Computed values

Ni5CoO6 (P-3m1), (0001) biaxial strain, ε = +2.4% by AM05 => density of states within about 0.4 eV of the Fermi level 0.424 states/eV per atom, spin polarisation near the Fermi level -47.37 %, largest spin moment on one atom 2.311 μB, energy relative to the unstrained cell 6.716 meV/atom, mean in-plane stress, positive in tension 5.223 GPa
cubic CsO4Cl, under uniaxial strain of +0.5% in the [110] direction by PBE => volume 22.1 Å³/atom [measured: unstrained CsO4Cl (F-43m): volume = 21.01 Å³/atom (diffraction)]
Sn2SbAuSe5 (P3m1) by PBE => formation energy -0.22 eV/atom
NbTaP2 (P-6) by RPBE (remark: doubtful: it includes the strain energy of another functional's geometry) => formation energy -0.42 eV/atom
hafnium zirconate (HfZrO4) (Pc), (100) biaxial strain, ε = +1% by PBEsol => volume 11.6 Å³/atom
SrBaSbCl (P4/mmm), at the lattice parameters of BaSrAsCl by r2SCAN => bulk modulus 49 GPa
double perovskite Ba2MgTeO6, at the lattice parameters of MgPb2TeO6 by PBEsol (remark: doubtful) => hole mass (harmonic mean over directions) 1.157 m_e
Cr4TaC5 (R-3m), in the ferromagnetic phase by PBEsol => lattice constant a 2.962 Å, lattice constant c 35.13 Å, density 8.380 g/cm³, mean distance to the nearest neighbour 2.049 Å